{"compound": "Sc2InN3", "space_group": "#71", "method": "PBEsol", "unit-cell edge length a [Å]": 3.220, "cell parameter along the b axis [Å]": 4.539, "unit-cell edge length c [Å]": 9.579, "mass density [g/cc]": 5.853, "mean nearest-neighbour (NN) spacing [Å]": 2.225, "mean interatomic distance between indium and its 6 nearest neighbouring atoms [Å]": 2.310}
{"compound": "Mg2ZnS3", "space_group": "#71", "system": "point defect Au_{Zn}, 1 in 5", "method": "PBE", "unit-cell edge length a [Å]": 3.683, "cell parameter along the b axis [Å]": 5.267, "unit-cell edge length c [Å]": 11.03, "mean distance between the dopant and its 6 nearest neighbours [Å]": 2.679, "volumetric strain based on volume per atom [%]": 2.167}
{"compound": "AgGaOSe", "space_group": "#160", "method": "PBE+D3(BJ)", "unit-cell edge length a [Å]": 3.055, "unit-cell edge length c [Å]": 25.05, "mass density [g/cc]": 6.705, "mean nearest-neighbour (NN) spacing [Å]": 2.402, "mean interatomic distance between gallium and its 3 nearest neighbouring atoms [Å]": 1.931}
{"compound": "CoNiSi2", "space_group": "#47", "system": "under -3.6% of biaxial strain in the (100) plane", "method": "PBEsol", "unit-cell edge length a [Å]": 2.673, "cell parameter along the b axis [Å]": 2.969, "unit-cell edge length c [Å]": 5.345}
{"compound": "chromium trifluoride (CrF3)", "space_group": "#167", "method": "PBEsol", "unit-cell edge length a [Å]": 4.908, "unit-cell edge length c [Å]": 13.22, "experiment": "a = 4.98, c = 13.22 Å (trigonal)"}
{"compound": "Ni2Cu3Al5", "space_group": "#8", "system": "point defect Co_{Ni} (12-fold site), 16.7% Co", "method": "PBEsol", "unit-cell edge length a [Å]": 11.78, "cell parameter along the b axis [Å]": 3.993, "unit-cell edge length c [Å]": 6.657, "mean distance between the dopant and its 12 nearest neighbours [Å]": 2.555, "volumetric strain based on volume per atom [%]": -0.111}
{"compound": "NbSSe", "space_group": "#187", "system": "point defect Bi_{Nb} (next to 6 S), 1 in 8", "method": "PBE+D3(BJ)", "unit-cell edge length a [Å]": 3.436, "unit-cell edge length c [Å]": 12.17, "mean distance between the dopant and its 6 nearest neighbours [Å]": 2.708, "volumetric strain based on volume per atom [%]": 4.324}
{"compound": "tetragonal SrTiO3", "space_group": "I4/mcm", "system": "Ta substituting for Ti, 1 in 8", "method": "PBEsol", "unit-cell edge length a [Å]": 5.518, "unit-cell edge length c [Å]": 7.855, "mean distance between the dopant and its 6 nearest neighbours [Å]": 1.972, "volumetric strain based on volume per atom [%]": 1.316}
{"compound": "InGa5P3As3", "space_group": "#6", "system": "point defect S_{P} (next to 3 Ga and 1 In), 1 in 6", "method": "PBEsol", "unit-cell edge length a [Å]": 6.935, "cell parameter along the b axis [Å]": 4.004, "unit-cell edge length c [Å]": 9.745, "mean distance between the dopant and its 4 nearest neighbours [Å]": 2.512, "volumetric strain based on volume per atom [%]": 1.489}
{"compound": "Zr3Ti2N5", "space_group": "#12", "method": "PBE", "unit-cell edge length a [Å]": 9.973, "cell parameter along the b axis [Å]": 4.486, "unit-cell edge length c [Å]": 7.060, "mass density [g/cc]": 6.513, "mean nearest-neighbour (NN) spacing [Å]": 2.187, "angle between the a and c axes of the conventional cell [°]": 134.8}
{"compound": "hafnium titanate (HfTiO4)", "space_group": "#4", "method": "PBE", "unit-cell edge length a [Å]": 5.006, "cell parameter along the b axis [Å]": 5.061, "unit-cell edge length c [Å]": 5.189}
{"compound": "rock salt zirconium monocarbide", "space_group": "#225", "method": "PBEsol", "unit-cell edge length a [Å]": 4.669, "mass density [g/cc]": 6.739, "mean nearest-neighbour (NN) spacing [Å]": 2.334, "mean interatomic distance between zirconium and its 6 nearest neighbouring atoms [Å]": 2.334, "experiment": "a = 4.696 Å (cubic, 298 K), density 6.56 g/cm³ (cubic, theoretical)"}
{"compound": "Pt2ZnCoO4", "space_group": "#10", "system": "point defect P_{O} (next to 1 Co, 1 Pt and 2 Zn), 1 in 16", "method": "PBEsol", "unit-cell edge length a [Å]": 5.093, "cell parameter along the b axis [Å]": 2.822, "unit-cell edge length c [Å]": 6.319, "mean distance between the dopant and its 4 nearest neighbours [Å]": 2.169, "volumetric strain based on volume per atom [%]": 2.866}
{"compound": "Sb2Se3", "system": "sheet", "method": "PBE", "unit-cell edge length a [Å]": 4.037, "cell parameter along the b axis [Å]": 10.60, "separation of the outermost nuclei along the surface normal [Å]": 5.805}
{"compound": "digallium pentatelluride (Ga2Te5)", "space_group": "#87", "system": "point defect Sn_{Ga}, 1 in 8", "method": "r2SCAN", "unit-cell edge length a [Å]": 8.146, "unit-cell edge length c [Å]": 7.019, "mean distance between the dopant and its 4 nearest neighbours [Å]": 2.907, "volumetric strain based on volume per atom [%]": 1.349}
{"compound": "MgSeO", "space_group": "#146", "method": "PBE", "unit-cell edge length a [Å]": 8.003, "unit-cell edge length c [Å]": 9.909}
{"compound": "delta′-NbN", "space_group": "P63/mmc", "method": "r2SCAN", "unit-cell edge length a [Å]": 2.969, "unit-cell edge length c [Å]": 5.581, "mass density [g/cc]": 8.332, "mean nearest-neighbour (NN) spacing [Å]": 2.210, "minimum atomic pair distance r_min [Å]": 2.210, "experiment": "a = 2.967, c = 5.538 Å (B8_1); NbN (fcc, Fm-3m): density 8.47 g/cm³"}
{"compound": "TaMoS4", "space_group": "P-6m2", "system": "Sb substituting for Ta, 8.33% Sb", "method": "PBE+D3(BJ)", "unit-cell edge length a [Å]": 3.240, "unit-cell edge length c [Å]": 12.03, "mean distance between the dopant and its 6 nearest neighbours [Å]": 2.577, "volumetric strain based on volume per atom [%]": 0.900}
{"compound": "Pt3S2Se4", "space_group": "#164", "system": "point defect Al_{Pt} (next to 6 Se), 1 in 12", "method": "PBE+D3(BJ)", "unit-cell edge length a [Å]": 3.690, "unit-cell edge length c [Å]": 14.47, "mean distance between the dopant and its 6 nearest neighbours [Å]": 2.530, "volumetric strain based on volume per atom [%]": 0.545}
{"compound": "Hf2Ti3CN4", "space_group": "#166", "system": "point defect W_{Ti} (site 2 of 2), 1 in 12", "method": "r2SCAN", "unit-cell edge length a [Å]": 3.113, "unit-cell edge length c [Å]": 37.70, "mean distance between the dopant and its 6 nearest neighbours [Å]": 2.180, "volumetric strain based on volume per atom [%]": 0.150}
{"compound": "vacancy-ordered double perovskite cesium hexaiodoplatinate", "method": "PBEsol", "unit-cell edge length a [Å]": 11.29, "experiment": "a = 11.37 Å (powder)"}
{"compound": "Al2B3N5", "space_group": "#160", "system": "point defect Ge_{Al} (site 2 of 2), 1 in 8", "method": "r2SCAN", "unit-cell edge length a [Å]": 2.782, "unit-cell edge length c [Å]": 34.41, "mean distance between the dopant and its 4 nearest neighbours [Å]": 1.818, "volumetric strain based on volume per atom [%]": 0.043}
{"compound": "TaNbAs2", "space_group": "#44", "method": "r2SCAN", "unit-cell edge length a [Å]": 3.441, "cell parameter along the b axis [Å]": 3.458, "unit-cell edge length c [Å]": 11.75}
{"compound": "hafnium pentatelluride (HfTe5)", "system": "nanosheet", "method": "PBE", "unit-cell edge length a [Å]": 4.036, "cell parameter along the b axis [Å]": 13.74, "separation of the outermost nuclei along the surface normal [Å]": 5.340}